Simulation summary

DFT (PBE) gives Ge$_3$Si$_3$N$_8$ [C2] (+3.6% uniaxial strain along [100]) a mean atomic volume of 10.8 Å3/atom. Measurements on KAlSiO4 (P63) find a volume of 14.35 Å³/atom (diffraction). PET-OMat-S (machine-learned potential) gives kalsilite (KAlSiO$_4$) [P6$_3$] a mean atomic volume of 15.0 Å3/atom. DFT (PBEsol) gives AuGa$_3$ [Amm2] (+1.5% biaxial strain in the (001) plane) a mean atomic volume of 17.8 Å3/atom. MACE-MPA-0 (machine-learned potential) gives LiAg2 [Fd-3m] a mean atomic volume of 20.3 Å3/atom. In experiments on unstrained Sr2GaTaO6 (I4/m), the volume is 12.27 Å³/atom (298 K, diffraction). DFT (PBEsol) gives Sr2GaTaO6 [I4/m] (-1% uniaxial strain along [001]) a mean atomic volume of 12.2 Å3/atom. rev-vdW-DF2 predicts that ScGe2SbTe5 [P3m1] has a mean atomic volume of 29.2 Å3/atom. Measurements on Zn3In2S6 (P3m1) find a volume of 22.29 Å³/atom (diffraction). PET-OMat-S+D3(BJ) (machine-learned potential) gives Zn$_3$In$_2$S$_6$ [P3m1] a mean atomic volume of 21.4 Å3/atom. MACE-MPA-0 (machine-learned potential) gives Sn2SeTe [Cm] a mean atomic volume of 30.5 Å3/atom.